Computed values

LaLuAl2O6 in P4/mmm, under 2.5 GPa by r2SCAN => cell length a 3.709 Å, lattice parameter c 7.413 Å, mass density 7.553 g cm⁻³, mean nearest-neighbor separation 1.993 Å, shortest Lu–neighbor distance in the first coordination shell 2.575 Å, d_max from Lu to its first coordination shell 2.623 Å
strontium zirconium selenide in P63/mmc, under 1 GPa by r2SCAN => cell length a 7.040 Å, lattice parameter c 6.356 Å, mass density 5.061 g cm⁻³, mean nearest-neighbor separation 2.838 Å, shortest Zr–neighbor distance in the first coordination shell 2.667 Å, d_max from Zr to its first coordination shell 2.667 Å
L12 Cu3Ag in Pm-3m, +1% biaxial strain in the (001) plane by PBEsol (remark: doubtful) => average Fermi velocity 8.557 10⁵ m/s
niobia in Cmmm by PBE => cell volume per atom 14.1 Å³ per atom [measured: Nb2O5 (C2/c): volume 11.91 Å³/atom (diffraction)]